PBEsol run on Sc3CoCu2 in P4/mmm finished: ΔHf = -0.30 eV atom⁻¹
optB88-vdW run on Y3TaCo8 in R3m (remark: doubtful: it includes the strain energy of another functional's geometry) finished: ΔHf = -0.19 eV atom⁻¹
r2SCAN run on K4HClBr2 in P2/m finished: ΔHf = -1.65 eV atom⁻¹
PBEsol run on triclinic WO3 in P-1 (remark: doubtful) finished: effective mass of electrons = 0.44 mₑ [expt.: WO3 (P21/c): electron mass = 0.9 m_e (298 K, approximate value)]
PET-MAD-S 1.6 (machine-learned potential) run on cubic YGa₃ in Pm-3m, -1% equibiaxial strain in (001) (remark: without LO-TO splitting) finished: ω_max(Γ) = 202 cm-1
RPA@r²SCAN run on orthorhombic NbMoB₂ in Amm2 finished: ΔHf = -0.68 eV atom⁻¹
r2SCAN run on rhombohedral AgCu₂Bi₄ in R-3m finished: density of states within about 0.2 eV of the Fermi energy = 0.450 states/eV per atom, arithmetic mean of the Voigt and Reuss shear moduli = 12.15 GPa, Hill-averaged Young's modulus = 34.34 GPa, elastic stiffness coefficient c11 = 86.45 GPa, elastic stiffness coefficient c12 = 57.38 GPa, elastic stiffness coefficient c13 = 62.31 GPa
PET-OMat-S (machine-learned potential) run on L21 MnFe₂Si finished: V/N = 10.9 Å^3/atom [expt.: volume = 10.92 Å³/atom (diffraction)]
r²SCAN+D3(BJ) run on monoclinic Ti₄SnS₁₀ in C2/m finished: crystallographic density Dx = 3.490 g/cm3, mean nearest-neighbour (NN) spacing = 2.410 Å, unit-cell edge length a = 12.90 Å, unit-cell edge length b = 3.464 Å, c = 13.43 Å, conventional unit cell angle β = 91.60 deg
HSE06+D3(BJ) run on PtNO2F6 in Cmmm, -0.8% uniaxial strain along [010] finished: largest on-site spin moment = 0.571 μ_B
r2SCAN run on orthorhombic Ba₃Ga₂Ge₂ in Immm finished: V/N = 31.2 Å^3/atom
PET-MAD-S 1.6 (machine-learned potential) run on orthorhombic SnBrCl in Cmmm finished: lowest zone-center optical phonon frequency (negative if imaginary) = -33.56 cm-1
rMGGAC run on cubic Co₇Pt in Fm-3m finished: total magnetic moment per atom = 1.72 μ_B/atom
r²SCAN+rVV10 run on Ag2HfBr5I in I4mm finished: crystallographic density Dx = 4.838 g/cm3, mean nearest-neighbour (NN) spacing = 2.668 Å, unit-cell edge length a = 7.473 Å, c = 11.32 Å, average of the 14 shortest interatomic distances from the Ag site = 4.038 Å
r2SCAN run on monoclinic PdAuAg₂Si₆ in P2 finished: mean first-shell distance at the Si site = 2.656 Å
SevenNet-0 (machine-learned potential) run on orthorhombic Cu₂HgGeS₂Se₂ in Fmm2 finished: ΔHf = -0.27 eV atom⁻¹
HSEsol run on triclinic Nb₄Ru₄CN₃ in P-1 finished: density of states within about 0.4 eV of the Fermi energy = 0.341 states/eV per atom
rev-vdW-DF2 run on trigonal W₂TiMoSe₈ in P3m1 finished: ΔHf = -0.69 eV atom⁻¹
PBEsol run on orthorhombic RuPd₄PtSi₃ in Amm2 (remark: without LO-TO splitting) finished: ω_max(Γ) = 402 cm-1
r2SCAN run on orthorhombic TiRuAl in Amm2, uniaxially strained by -3% along [001] finished: maximum distance from Ti to its first-shell neighbors = 3.154 Å, mean transverse normal strain = 0.992 %
MS-B86bl run on tetragonal HfScIr₂ in P4/mmm finished: density of states within about 0.4 eV of the Fermi energy = 0.685 states/eV per atom
MACE-MPA-0 (machine-learned potential) run on Ca2ScAgS4 in P2/m, +2.4% uniaxial strain along [100] finished: V/N = 21.5 Å^3/atom
r2SCAN run on Cs2LiCrH6 in P-3m1, no spin finished: V/N = 16.8 Å^3/atom
PBEsol run on FeB2 in Pmmn finished: V/N = 7.5 Å^3/atom [expt.: FeB2 (P6/mmm): volume = 8.12 Å³/atom (diffraction)]